{"compound": "Cs2Sn2Cl3Br3", "space_group": "P-4m2", "method": "DFT (PBE)", "length of lattice vector a [Å]": 5.780, "lattice constant c [Å]": 11.53, "D_calc [g/cm³]": 3.661, "mean NN distance [Å]": 3.098}
{"compound": "GeS3SeSn", "space_group": "P3m1", "system": "-4.5% (0001) biaxial strain", "method": "PBE+D3(BJ)", "mean atomic volume [Å³ per atom]": 20}
{"compound": "copper aluminum dioxide", "space_group": "P4mm", "method": "DFT (PBEsol)", "ΔH_f [eV/atom]": -1.3}
{"compound": "Li2NbS6Ta", "space_group": "R-3", "method": "SevenNet-l3i5 (machine-learned potential)", "C44 [GPa]": 39.42, "Hill-averaged Poisson ratio": 0.268, "longitudinal wave speed c_L in a polycrystal [km s⁻¹]": 4.815, "v_t (polycrystal) [km s⁻¹]": 2.711, "Debye temperature Θ_D from the average sound velocity [K]": 336.0}
{"compound": "AlIn2N3", "space_group": "P3m1", "system": "-1% (10-10) biaxial strain", "method": "DFT (PBEsol)", "strain energy E_s [meV per atom]": 2.386, "mean biaxial stress (tension positive) [GPa]": -2.672}
{"compound": "AgCl6CrCs2", "space_group": "P-3m1", "system": "-1% uniaxial deformation along [11-20]", "method": "DFT (PBE)", "magnetic moment [μB per atom]": 0.3}
{"compound": "MoNbSe8W2", "space_group": "P-6m2", "method": "PBE+D3(BJ)", "mean atomic volume [Å³ per atom]": 20}
{"compound": "S2Se4Sn3", "space_group": "R3", "system": "P = 0.5 GPa", "method": "PBE+D3(BJ)", "remark": "doubtful", "orientationally averaged electronic relative permittivity ε_r,∞": 11.75, "n_avg (long-wavelength limit, mean over directions)": 3.428}
{"compound": "Sr5Si3", "space_group": "I4/mcm", "system": "+1.5% biaxial strain in the (001) plane", "experiment": "unstrained Sr5Si3 (I4/mcm): a = 8.089, c = 15.733 Å (298 K, diffraction)", "method": "DFT (PBEsol)", "length of lattice vector a [Å]": 8.092, "lattice constant c [Å]": 15.44, "D_calc [g/cm³]": 3.432, "mean NN distance [Å]": 3.073, "shortest Si–neighbor distance in the first coordination shell [Å]": 2.457, "longest Si bond length in the first coordination shell [Å]": 3.413}
{"compound": "BaPd2Sb2", "space_group": "P4/mmm", "method": "DFT (PBEsol)", "length of lattice vector a [Å]": 4.498, "lattice constant c [Å]": 6.096, "D_calc [g/cm³]": 7.994, "mean NN distance [Å]": 2.868, "shortest Sb–neighbor distance in the first coordination shell [Å]": 2.700, "longest Sb bond length in the first coordination shell [Å]": 3.109}
{"compound": "FeMnNiPt", "space_group": "Pmmm", "system": "sheared by +2.25% between the [100] and [010] axes", "method": "DFT-LDA", "calculated electronic band gap [eV]": 0.0}
{"compound": "Cl3Ge2Hg2N3", "space_group": "R3", "method": "DFT (r2SCAN)", "D_calc [g/cm³]": 6.681, "mean NN distance [Å]": 2.138, "length of lattice vector a [Å]": 5.670, "lattice constant c [Å]": 18.61, "mean first-shell distance ⟨R⟩ for the Hg site [Å]": 2.508}
{"compound": "AlC4Nb6Si", "space_group": "P-6m2", "method": "DFT (PBEsol)", "electronic density of states near the Fermi level (within about 0.4 eV) [states/eV per atom]": 0.372, "modulus of rigidity (Hill average) [GPa]": 137.0, "Young's modulus (Voigt–Reuss–Hill average) [GPa]": 342.7, "C11 [GPa]": 394.0, "C12 [GPa]": 143.2, "C13 [GPa]": 157.3}
{"compound": "ditantalum pentoxide", "space_group": "C2/m", "experiment": "Ta2O5 (phase not stated): band gap = 3.9 eV", "method": "PBE0", "calculated electronic band gap [eV]": 5.4}
{"compound": "RbKRhF6", "space_group": "F-43m", "method": "DFT (PBEsol)", "mean atomic volume [Å³ per atom]": 16}
{"compound": "indium orthophosphate", "space_group": "P3121", "experiment": "InPO4 (Cmcm): bulk modulus = 97 GPa (powder, synchrotron XRD in a diamond anvil cell)", "method": "MACE-MPA-0 (machine-learned potential)", "bulk modulus B_0 [GPa]": 23}
{"compound": "NbS5Ta", "space_group": "I4mm", "system": "P = 2 GPa", "method": "PET-OMAD-S (machine-learned potential)", "mean atomic volume [Å³ per atom]": 32}
{"compound": "Co3Na3O8Te", "space_group": "C2/m", "method": "PBE+U", "mean atomic volume [Å³ per atom]": 12}
{"compound": "GeSiTi", "space_group": "C2/c", "method": "DFT (PBE)", "mean atomic volume [Å³ per atom]": 15}
{"compound": "NbO6Pb2Sc", "space_group": "Pmm2", "system": "+1% uniaxial deformation along [010]", "method": "DFT (PBEsol)", "strain energy E_s [meV per atom]": 0.707, "uniaxial stress σ (positive in tension) [GPa]": 1.709}
{"compound": "GaGe2SbTe5", "space_group": "P3m1", "method": "vdW-DF-C09", "mean atomic volume [Å³ per atom]": 28}
{"compound": "LuO8Si2Ta", "space_group": "I-4m2", "method": "DFT (PBEsol)", "calculated electronic band gap [eV]": 3.5}
{"compound": "trigonal elemental selenium", "system": "+1.5% uniaxial deformation along [11-20]", "method": "PBE+D3(BJ)", "strain energy E_s [meV per atom]": 0.306, "uniaxial stress σ (positive in tension) [GPa]": 0.303}
{"compound": "PbCl2", "system": "sheet, +0.5% uniaxial strain along a shortest lattice vector", "method": "RPBE", "VBM depth below vacuum [eV]": 7.4}
{"compound": "GaAl2N3", "space_group": "P-3m1", "experiment": "GaAl2N3 (alloy, P63mc): band gap = 4.87 eV (film, optical transmittance and reflectance)", "method": "GW (G0W0 from PBEsol)", "calculated electronic band gap [eV]": 4.3}
{"compound": "CsGeI3", "space_group": "P4/mbm", "experiment": "CsGeI3 (phase not stated): band gap = 1.6 eV (298 K, direct, p-type, approximate)", "method": "HSE06@PBE", "remark": "doubtful: differences from other cells or methods may come from unequal k-meshes, smearings or other settings", "calculated electronic band gap [eV]": 1.0}
{"compound": "lead zirconate titanate 50/50", "space_group": "Amm2", "method": "DFT (PBEsol)", "remark": "doubtful: it includes the strain energy of another functional's geometry", "ΔH_f [eV/atom]": -2.4}
{"compound": "SnGe", "space_group": "P63mc", "system": "at 6 GPa", "method": "DFT (PBEsol)", "calculated electronic band gap [eV]": 0.0}
{"compound": "K2PtH4", "space_group": "I4/mmm", "system": "-2.4% uniaxial strain along [100]", "method": "DFT (PBEsol)", "lattice constant c [Å]": 7.729, "D_calc [g/cm³]": 3.734, "mean NN distance [Å]": 1.977, "shortest K–neighbor distance in the first coordination shell [Å]": 2.791, "longest K bond length in the first coordination shell [Å]": 2.811, "average Poisson strain [%]": 0.664}
{"compound": "LiTa3O8", "space_group": "Pmmn", "method": "SevenNet-l3i5 (machine-learned potential)", "ΔH_f [eV/atom]": -2.7}
{"compound": "hafnium titanate", "space_group": "I-4m2", "system": "+2.4% (001) biaxial strain", "method": "DFT (PBEsol)", "frequency of the lowest Γ-point optical mode (negative values denote imaginary frequencies) [cm-1]": -197.4}
{"compound": "CHf4N7Ti4", "space_group": "Amm2", "method": "DFT (PBE)", "electronic density of states near the Fermi level (within about 0.4 eV) [states/eV per atom]": 0.333}